First-principles data

When Ru3Ni (Immm) (at 3 GPa) is calculated with vdW-DF-cx, the volume is 12.8 Å³ per atom.

When CuO2Sn (P4mm, #99) is calculated with PBE+D3(BJ), the volume is 15.1 Å³ per atom.

When PbSe5Sn4 (I4/mmm, #139) is calculated with SCAN, the volume is 27.5 Å³ per atom.

When CsNS (Amm2, #38) is calculated with PBEsol, the volume is 24.4 Å³ per atom.

Experiment gives Mn3O4 (I41/amd) a volume of 11.21 Å³/atom (diffraction). When Mn3O4 (F-43m, #216) is calculated with CHGNet 0.3.0 (machine-learned potential), the volume is 11.8 Å³ per atom.

As measured, unstrained O2Si (P3221) has a volume of 12.55 Å³/atom (diffraction). We ran non-SCC DFTB (tight binding) on O2Si (I4_1/amd, #141) (+3% biaxial strain in the (100) plane) and found that its volume is 8.5 Å³ per atom.

When FeIn2S4 (Fd-3m) is calculated with r2SCAN, the volume is 21.4 Å³ per atom.

We ran PBEsol on CoNiSi4 (R-3m, #166) (-1% biaxial strain in the (10-10) plane) and found that its volume is 12.5 Å³ per atom.